DFT results

When ε-FeSi (P213) (+0.8% biaxial strain in the (001) plane) is calculated with HSEsol, the computed smallest direct gap is 1.460 eV. In experiments on unstrained FeSi (cubic FeSi (B20), P213), the smallest direct gap is 0.07 eV (single crystal, 7 K, spectroscopic ellipsometry).

We ran GW (G₀W₀@PBE) on BGaN2 (P-62m, no. 189) and found that its computed smallest direct gap is 3.655 eV.

We ran HSE03 on Ba2TiZrO6 (P4/mmm) and found that its computed smallest direct gap is 3.116 eV.

When Zn2Sb2O5 (P-3m1) is calculated with rev-vdW-DF2 (remark: doubtful: the gap is so narrow that the bands may be crossed or inverted), the computed smallest direct gap is 0.996 eV.

When GeN8Si2Sn3 (Pm, no. 6) ((001) in-plane biaxial strain of -1.5%) is calculated with HSE06@PBE, the computed smallest direct gap is 2.677 eV.

When Ge2Sc2Te5 (P-3m1, no. 164) is calculated with GW (G₀W₀@PBE), the computed smallest direct gap is 1.048 eV.

When chalcopyrite magnesium silicon nitride (I-42d, no. 122) is calculated with revPBE+D3, the computed smallest direct gap is 3.732 eV. Experiment gives MgSiN2 (Pna21) a smallest direct gap of 6.35 eV (film, optical transmittance).

When AlGa2InSb4 (Cm, no. 8) (3 GPa) is calculated with GGA-PBEsol (remark: doubtful: the gap is so narrow that the bands may be crossed or inverted), the computed smallest direct gap is 0.108 eV.

We ran HSE06@PBE on BaCd2P2 (P-3m1) (-0.8% biaxial strain in the (0001) plane) and found that its computed smallest direct gap is 1.388 eV. In the lab, unstrained BaCd2P2 (P-3m1) shows a band gap of 1.46 eV (powder, photoluminescence).

When AgKO4Y2 (C2/m, no. 12) is calculated with LDA, the computed smallest direct gap is 2.436 eV.

We ran PBE+D3 on Al2GaInO6 (Cm, no. 8) (-2% [100] uniaxial strain) and found that its computed smallest direct gap is 2.249 eV.

We ran GGA-PBEsol on CaGaO6SrTa (I-4, no. 82) (+3.6% biaxial strain in (001), no Poisson relaxation) and found that its computed smallest direct gap is 3.860 eV.

When Bi2CaMg2 (P-3m1, no. 164) is calculated with HSE06@PBE, the computed smallest direct gap is 1.174 eV.

When InGa5P6 (Cm) is calculated with GGA-PBE, the computed smallest direct gap is 1.119 eV.

When AlPO4 (I-4) (+2.4% uniaxial strain along [110]) is calculated with HSE06@PBE, the computed smallest direct gap is 7.478 eV.

When Al3GaN4 (P-43m, no. 215) (12 GPa) is calculated with GW (G₀W₀@PBE), the computed smallest direct gap is 4.864 eV. In the lab, Al0.75Ga0.25N (alloy, wurtzite, P63mc) shows a band gap of 5.25 eV (film, 300 K, deep-UV photoluminescence).

When MgTe2Zn (P3m1, no. 156) (+2.4% biaxial strain in (0001), no Poisson relaxation) is calculated with HSE06@PBE, the computed smallest direct gap is 2.061 eV.

We ran GGA-PBEsol on Cs2LiLuCl6 (Fm-3m) and found that its computed smallest direct gap is 5.196 eV.

When w-boron nitride (+3% strain along [11-20], no Poisson relaxation) is calculated with LDA, the computed smallest direct gap is 7.699 eV. In experiments on BN (hexagonal (h-BN), P63/mmc), the smallest direct gap is 6.45 eV (film, doped, 300 K, photocurrent excitation spectroscopy).

We ran HSE on rubidium hexafluoroarsenate(V) (RbAsF6) (R-3, no. 148) and found that its computed smallest direct gap is 7.691 eV.

When Hf3O8Zr (P1, no. 1) ([010]–[001] shear strain: +2.25%) is calculated with mBJ, the computed smallest direct gap is 5.253 eV.

When titanium orthosilicate (TiSiO4) (I4_1md, no. 109) ((100) in-plane biaxial strain of +1.5%) is calculated with GGA-PBEsol, the computed smallest direct gap is 1.435 eV.

We ran revPBE+D3(BJ) on an isolated sheet of AgBiP2Se6 and found that its computed smallest direct gap is 1.494 eV.

We ran PBE+D3(BJ) on Ge5N8Si (R-3m, no. 166) ((0001) in-plane biaxial strain of +3%) and found that its computed smallest direct gap is 1.327 eV.